Simulation summary

SnSi4C5 [No. 156] was studied in GFN1-xTB (tight binding), where its calculated minimum direct band gap equals 2.479 eV. GaScBN3 [No. 156] (in the unit cell of GaAlBN3) was studied in RPBE, where its calculated minimum direct band gap equals 2.642 eV. Within DFT-PBEsol, SnGe3O8 [No. 71] (uniaxial [010] strain of +2.4%) is found to have a calculated minimum direct band gap of 1.064 eV. Measurements on CdSe (P63mc) find a band gap of 1.8 eV (295 K). Within HSE06@PBE, wurtzite CdSe is found to have a calculated minimum direct band gap of 1.327 eV. B3NP2 [No. 44] (+1% (100) biaxial strain) was studied in DFT-PBEsol, where its calculated minimum direct band gap equals 0.823 eV. Within DFT-PBE, Pb2MoO5 [C2/m] (-1% uniaxial strain along [010]) is found to have a calculated minimum direct band gap of 3.089 eV. TiSiC2 [P3m1] was studied in DFT-HSE06, where its calculated minimum direct band gap equals 1.672 eV. Within SCAN, In5Ga3Te8 [No. 5] is found to have a calculated minimum direct band gap of 0.564 eV. When unstrained WO3 (P21/c) is measured, the smallest direct gap is 3.5 eV (direct optical gap, photoelectrochemical). WO3 [No. 221] (uniaxial [001] strain of -4.5%) was studied in HSE06@PBE, where its calculated minimum direct band gap equals 3.163 eV. Within DFT-PBEsol, BaAg2S2 [No. 164] (+3% (10-10) biaxial strain) is found to have a calculated minimum direct band gap of 0.642 eV. An atomically thin sheet of PtS2 (in the unit cell of PtSe2) was studied in revPBE, where its calculated minimum direct band gap equals 1.514 eV. KRbAu2O4 [No. 38] was studied in HSE06@PBE, where its calculated minimum direct band gap equals 3.812 eV. InGaY2N4 [No. 111] was studied in HSEsol, where its calculated minimum direct band gap equals 1.527 eV. Ba2YGaS5 [Cmc21] (-1.5% biaxial strain in the (010) plane, other dimensions held) was studied in DFT-HSE06, where its calculated minimum direct band gap equals 2.790 eV. Measurements on AlN (F-43m) find a smallest direct gap of 5.93 eV (film, spectroscopic ellipsometry). Within PBE0, AlN [F-43m] is found to have a calculated minimum direct band gap of 6.555 eV. ZrHf3O8 [No. 65] (in the unit cell of ZrTi3O8) was studied in HSE03, where its calculated minimum direct band gap equals 5.668 eV. Experiment gives unstrained ZrO2 (monoclinic, P21/c) a smallest direct gap of 5.3 eV (electron energy loss spectroscopy). Within PBEsol+D3(BJ), ferroelectric orthorhombic ZrO2 (+3% (100) biaxial strain) is found to have a calculated minimum direct band gap of 3.688 eV. Within DFT-PBEsol, HfTeF2 [No. 123] (remark: doubtful: the gap is so narrow that the bands may be crossed or inverted) is found to have a calculated minimum direct band gap of 0.163 eV. Within DFT-PBE, LiNbO2 [P63/mmc] (-1.2% uniaxial strain along [0001]) is found to have a calculated minimum direct band gap of 1.554 eV. Within DFT-PBEsol, SrGa2As2 [P21/c] is found to have a calculated minimum direct band gap of 1.276 eV. Mg2Cd3STe4 [Cm] was studied in SCAN, where its calculated minimum direct band gap equals 1.466 eV. Within DFT-PBEsol, Y2Sc5InN8 [No. 65] is found to have a calculated minimum direct band gap of 0.390 eV. When K3Sb (cubic, Fm-3m) is measured, the band gap is 1.4 eV (p-type photocathode). Within GW (G₀W₀@LDA), cubic K3Sb (pressure: 3 GPa) is found to have a calculated minimum direct band gap of 2.635 eV. Measurements on SiC (3C, F-43m) find a smallest direct gap of 5.8 eV (X5v-X1c critical point transition, assigned with band calculation, reflectivity). Within DFT-HSE06, 6H-SiC [No. 186] is found to have a calculated minimum direct band gap of 4.172 eV. Within HSE06@PBE, YAuO2 [No. 194] ((0001) plane strained biaxially by +3%, remaining dimensions unchanged) is found to have a calculated minimum direct band gap of 3.642 eV. KLiMoO4 [No. 8] was studied in DFT (LDA), where its calculated minimum direct band gap equals 4.027 eV. Au2CdSiS4 [I-42m] (at 4 GPa) was studied in SCAN, where its calculated minimum direct band gap equals 0.494 eV. As measured, Ga3P2Sb (alloy, F-43m) has a band gap of 1.65 eV (film). Within GW (G₀W₀@PBE), Ga3P2Sb [No. 44] is found to have a calculated minimum direct band gap of 1.167 eV. TaNSe [No. 12] was studied in HSE06@PBE, where its calculated minimum direct band gap equals 1.641 eV. MgZnSnO4 [No. 74] ((001) plane strained biaxially by +3%, remaining dimensions unchanged) was studied in PBE+D3(BJ), where its calculated minimum direct band gap equals 1.294 eV. Within DFT-PBEsol, HfZrSi2O8 [Pmmm] (on the lattice of HfZrGe2O8) is found to have a calculated minimum direct band gap of 1.349 eV. In the lab, LiSrAlF6 (P-31c) shows an optical gap of 10.4 eV (optical absorption edge). Within DFT-PBEsol, LiSrAlF6 [No. 149] is found to have a calculated minimum direct band gap of 7.471 eV.